DFT results

* rock-salt ZrN (space group Fm-3m), +3.6% (001) biaxial strain, out-of-plane dimension fixed: DFT-r2SCAN density of states within about 0.2 eV of the Fermi level 0.347 states/eV per atom, mean Fermi velocity 9.763 10⁵ m/s, Drude plasma energy (mean over directions) 8.397 eV, Drude plasma energy (in the basal plane) 8.269 eV, Drude plasma energy (along c) 8.648 eV, resistivity times mean free path, ρλ (mean over directions) 7.100 10⁻¹⁶ Ω m² [experimental value: ZrN (Fm-3m): plasma energy 8.08 eV (film, Drude-Lorentz fit to a published dielectric function), plasma energy 8.07 eV (film, 295 K, Drude-Lorentz fit to published optical spectra)]
* tetragonal Cd$_{2}$ZnSe$_{3}$ (space group I-4m2): Stillinger-Weber (force field) volume 25.9 Å³ per atom
* hexagonal AgAl$_{3}$ (space group P6$_{3}$/mmc), at the lattice parameters of IrAl$_{3}$: DFT-PBE density of states within about 0.2 eV of the Fermi level 0.406 states/eV per atom
* zinc-blende ZnSe: DFT-PBEsol hole mass (harmonic mean over directions) 0.216 m_e, shear modulus (Hill average) 28.79 GPa, Young's modulus (Hill average) 75.28 GPa, elastic constant C11 89.03 GPa, elastic constant C12 53.14 GPa [experimental value: hole mass 0.6 m_e (density-of-states), shear modulus 28.5 GPa (polycrystal), Young's modulus 67.2 GPa (polycrystal, 298 K, chemical vapour deposited), C11 85.9 GPa (298 K), C12 49.8 GPa (298 K)]
* 2H-SnS$_{2}$ (space group P-3m1), ε$_{biax}$ = -1.5% in the (0001) plane: PBE+D3(BJ) bulk modulus 39 GPa [experimental value: SnS2 (berndtite, P-3m1): bulk modulus 29 GPa (single crystal, isothermal, linear P-V fit to 5 GPa, static compression)]
* tetragonal CaPd$_{2}$P$_{2}$ (space group I4/mmm): DFT (LDA) volume 15.9 Å³ per atom
* cubic AlSb (space group F-43m), uniaxial strain ε = +3% along [110]: DFT-PBEsol longitudinal speed of sound in a polycrystal 4.619 km/s, transverse speed of sound in a polycrystal 2.630 km/s, elastic Debye temperature 281.5 K [experimental value: unstrained AlSb (F-43m): longitudinal speed of sound 4.85 km/s (298 K), transverse speed of sound 2.84 km/s; unstrained AlSb (zincblende, F-43m): Debye temperature 295.4 K (from elastic constants, referred to 0 K)]
* rhombohedral ordered Sc$_{0.5}$Al$_{0.5}$N (space group R3m), at the lattice parameters of GaAlN$_{2}$: DFT-PBEsol mean distance to the nearest neighbour 1.870 Å, mean distance from the Sc site to its 4 nearest neighbours 1.977 Å
* tetragonal Ti$_{2}$AgAl (space group I4/mmm): PET-OMat-S (machine-learned potential) energy of formation -0.17 eV per atom
* trigonal Pd$_{2}$In$_{3}$ (space group P-3m1): DFT-PBEsol (remark: without LO-TO splitting) top optical phonon 181 cm⁻¹
* RuO2 (space group P42/mnm): SevenNet-l3i5 (machine-learned potential) volume 10.8 Å³ per atom [experimental value: volume 10.46 Å³/atom (diffraction)]
* cubic CuAg$_{3}$I$_{4}$ (space group P-43m): PET-OMAD-S (machine-learned potential) volume 31.8 Å³ per atom